Calculated properties

## KNaO8Y2Zr2 [P-421m]
r2SCAN results
volume: 14.8 Å³/atom

## Br3SbSr3 [Pmma]
HSE06 results
calculated smallest valence-to-conduction band separation at the same k-point: 1.99 eV

## Al5Ga3O16Zn4 [R32]
DD-RSH-CAM with spin-orbit coupling results
calculated energy band gap: 7.06 eV

## NPtTi3 [Pm-3m]
r2SCAN results
bulk elastic modulus: 217 GPa

## MgCoAlO4 [P4122]
r2SCAN results
volume: 9.4 Å³/atom

## N6OZr6 [R3m]
r2SCAN results
shear modulus: 124 GPa
elastic modulus (E): 317 GPa

## Nb4VS4 [C2/m]
r2SCAN results
shear modulus: 69 GPa
elastic modulus (E): 172 GPa

## AsB2P [P-4m2]
r2SCAN+rVV10 results
crystallographic density Dx: 4.21 g cm⁻³
signed distance to the hull of all other phases (positive above): 23 meV per atom
cohesive energy: 5.08 eV/atom

## A15 SnTa3
r2SCAN results
volume: 18.5 Å³/atom
measured: volume = 18.36 Å³/atom (diffraction)

## CdN3Zr4 [P63/mmc]
r2SCAN results
shear modulus: 91 GPa
elastic modulus (E): 233 GPa

## D022 Al3V [I4/mmm]
r2SCAN+rVV10 results
volume: 14.4 Å³/atom

## MoScW2 [F-43m]
r2SCAN results
bulk elastic modulus: 213 GPa